Calculations on the (010) surface of MnP-type PdGe (Pnma) (3.5 Å film) with r²SCAN yield an average nearest-neighbor distance of 2.517 Å, a slab thickness d between the centres of the outermost atoms of 2.658 Å and a separation of the closest pair of atoms of 2.517 Å.
With HSE06+D3(BJ), we obtain for a (110)-oriented LiGe2N3 surface (#36) (d_slab = 14.3 Å) an E_vac − E_CBM of 2.6 eV.
With PBE, we obtain for Ti6BSi2 (#189) a cell parameter a of 6.788 Å and a cell length c of 3.315 Å. In the lab, it shows a = 6.803, c = 3.337 Å (polycrystal, 295 K, X-ray diffraction).
Calculations on Zn(Cu) (site 4 of 4) in copper monoiodide (CuI) (#160) (with 6.25% zinc) with PBE (remark: doubtful: the moment doesn't fit the electron count, so bands are partly filled on this k-mesh) yield a total spin moment per cell of 0.556 Bohr magnetons and a maximum local spin moment of 0.335 Bohr magnetons.
With PBE, we obtain for InAlO3 (R3c) a volume of 11 A^3/atom.
With r²SCAN, we obtain for a (11-20)-oriented In5As2Sb3 surface (#160) (d_slab = 6.7 Å) an ionisation energy of 4.9 eV.
Calculations on the (0001) face of dirhodium trisulfide (Rh2S3) (#167) (d_slab = 7.9 Å) with PBE yield an E_vac − E_CBM of 4.9 eV.
Calculations on the (001) face of cadmium dichloride (CdCl2) (#58) (d_slab = 3.9 Å) with LDA yield a calculated Eg of 3.2 eV. When bulk CdCl2 (R-3m) is measured, the band gap is 6.4 eV (single crystal, near-normal-incidence reflectance).